| Crystal | Symmetry | System | Functional | Remark | Result | observed |
|---|---|---|---|---|---|---|
| orthorhombic perovskite CaMnO3(100) surface | - | slab thickness = 8.0 Å | DFT-PBE | not the ground state | maximum local spin moment 2.303 μB | - |
| MgZnW2O8 | P2 | chlorine replacing oxygen (site 4 of 4), 1-in-16 replacement | DFT-PBE | doubtful | maximum local spin moment 0.303 μB | - |
| LaNdO3(11-20) surface | P3m1 | slab thickness = 3.8 Å | DFT (LDA) | - | maximum local spin moment 2.822 μB | - |
| Bi2AlRuO6 | R-3 | - | DFT-r2SCAN | - | maximum local spin moment 0.764 μB | - |
| VNbO4 | Pmma | - | HSE03 | - | maximum local spin moment 1.713 μB | - |
| ScLaBiFeO6 | R3 | - | DFT-PBE | not the ground state | maximum local spin moment 3.943 μB | - |
| MgMnRh4O8 | F-43m | - | optB88-vdW | - | maximum local spin moment 4.377 μB | - |
| TiVO4(010) surface | Pc | slab thickness = 4.6 Å | DFT-r2SCAN | - | maximum local spin moment 0.719 μB | - |
| ReAg2Cl6 | R-3 | - | rVV10 | not the ground state | maximum local spin moment 1.742 μB | - |
| Cs2TiPCl | P-6m2 | (11-20) surface, 4.3 Å film | DFT-r2SCAN | - | maximum local spin moment 1.409 μB | - |
| CrZrO3 | Pnma | - | DFT-r2SCAN | not the ground state | maximum local spin moment 3.677 μB | - |
| MgCuClBr3 | Cm | 2D form, 1L | PBE+D3(BJ) | - | maximum local spin moment 0.420 μB; DOS within ~0.2 eV of E_F 0.389 states/eV per atom; spin polarization near E_F -42.12 % | - |
| CeTe3 | Cmcm | 2D form, number of layers: 2 | PBE+D3(BJ) | - | maximum local spin moment 0.707 μB | - |
| TaTiO4 | Cmmm | (010) surface, 3.4 Å film | DFT-PBE | - | maximum local spin moment 0.581 μB | - |
| Li2CuO2 | Immm | - | DFT-PBE | - | maximum local spin moment 0.547 μB | ordered moment = 0.96 μB (orthorhombic Immm, for Cu, powder neutron diffraction) |
| Ge3N4 | P31c | neutral N vacancy (site 3 of 4), 28-atom cell | DFT-PBEsol | doubtful: differences from other cells or methods may come from unequal k-meshes, smearings or other settings | maximum local spin moment 0.060 μB | - |